First-principles data

compound & symmetry & system & functional & remark & result & experimental value \\
\hline
MgLu$_2$SnO$_6$ & R$\bar{3}$, rhombohedral & - & OFR2 & doubtful & reciprocal of the direction-averaged inverse hole effective mass 1.996 m_0 & - \\
GaP (gallium(III) phosphide) & P$\bar{6}$m2, hexagonal & - & TASK & - & theoretical E$_g$ 0.00 eV & GaP (zincblende, F-43m): band gap = 2.25 eV (indirect) \\
Pb$_3$O$_4$ (lead tetroxide) & Pbam, orthorhombic & - & LDA & without LO-TO splitting & highest phonon wavenumber at q = 0 (without LO–TO splitting) 520 cm^-1 & Pb3O4 (minium, P42/mbc): highest zone-centre phonon = 548 cm⁻¹ (powder, 295 K, micro-Raman) \\
CsNaPbF$_6$ & P312, trigonal & - & PBEsol & - & min. optical phonon freq. at Γ (imag. as negative) 49.81 cm^-1; one-third of the trace of the high-frequency dielectric tensor 2.052; direction-averaged n(0) 1.433; extraordinary minus ordinary refractive index -0.006 & - \\
CoAu$_2$CuSn$_2$ & Immm, orthorhombic & uniaxially strained by -1.5% along [100] & AM05 & not the ground state & density of states within about 0.2 eV of the Fermi energy 0.628 states/eV per atom; spin polarisation in the vicinity of the Fermi level -31.63 %; maximum spin magnetic moment on a single atom 0.795 μ_B & - \\
ZrPt$_2$Ag & P4/mmm, tetragonal & - & PET-OMat-S (machine-learned potential) & - & atomic volume 17.5 Å3/atom & - \\
LuSc3In2N6 & P3m1 & - & r²SCAN & - & theoretical E$_g$ (direct) 1.387 eV & - \\
MgBe$_2$ZnSe$_4$ & P$\bar{4}$2m, tetragonal & - & HSEsol & - & atomic volume 20.2 Å3/atom & - \\
AgMgInS3 & Cm & - & r²SCAN & - & electron effective mass 0.21 m_0 & - \\
LiAgTa$_2$Se$_6$ & R3, rhombohedral & - & r²SCAN & without LO-TO splitting & highest phonon wavenumber at q = 0 (without LO–TO splitting) 281 cm^-1 & - \\
GeHfO$_3$ & P2$_1$/m, monoclinic & - & r²SCAN & - & ΔH$_f$ -2.77 eV per atom & - \\
Ba$_2$Cu & I4/mmm, tetragonal & - & PBEsol & - & ΔH$_f$ 0.04 eV per atom & - \\